PBEsol, Reuss's bound at 300 K, on the crystal relaxed again in that predicts that hexagonal ReB2 (P6_3/mmc) has a bulk modulus B_0 of 339 GPa. When it is measured, the bulk modulus is 317 GPa (polycrystal, 300 K, resonant ultrasound spectroscopy).
PBE0 gives ilmenite TiMgO3 (remark: the highest of several in any direction) a long-wavelength LO phonon frequency ω_LO of 834 cm^-1.
GGA-PBE gives Ga4BaSe7 (Pc) a mean atomic volume of 27.9 Å^3/atom. As measured, Ga4BaSe7 (Pc) has a volume of 26.01 Å³/atom (93 K, diffraction).
revTPSS predicts that spinel MnCr2S4 (Fd-3m) has a magnetic moment per atom of 0.14 μB/atom. When MnCr2S4 (Fd-3m) is measured, the saturation moment per atom is 0.186 μB (spinel, low temperature, canted Mn sublattice).
revPBE gives Mn3O4 (I4_1/amd) an E_form of -1.54 eV atom⁻¹. As measured, it has a formation enthalpy of -1387 kJ/mol (298 K).
r2SCAN meta-GGA predicts that SnNiHf half-Heusler has a bulk modulus B_0 of 140 GPa.
vdW-DF3-opt2 predicts that PdIn (Pm-3m) has a longitudinal sound velocity of 3.93 km s⁻¹, a transverse elastic wave velocity of 1.68 km s⁻¹ and a Debye temperature of 214 K.
AM05 predicts that C15 Al2Ca (Fd-3m) has an E_form of -0.31 eV atom⁻¹. Measurements on it find a formation enthalpy of -100 kJ/mol.
B3LYP gives α-PtTi a magnetic moment per atom of 0.01 μB/atom.
vdW-DF-cx predicts that scheelite LuLiF4 has an orientation-averaged shear modulus G of 33.0 GPa, a polycrystalline elastic modulus E of 87.8 GPa, an isotropic transverse contraction ratio of 0.330, an elastic tensor component C11 of 129 GPa, an elastic tensor component C12 of 53.4 GPa and an elastic tensor component C13 of 62.1 GPa.
GGA-PBEsol gives Bi2Ge3O9 (P6_3/m) a mean atomic volume of 14.9 Å^3/atom. Experiment gives Bi2Ge3O9 (P63/m) a volume of 14.86 Å³/atom (diffraction).
GGA-PBEsol gives rhombohedral V2O3 a magnetic moment per atom of 0.44 μB/atom.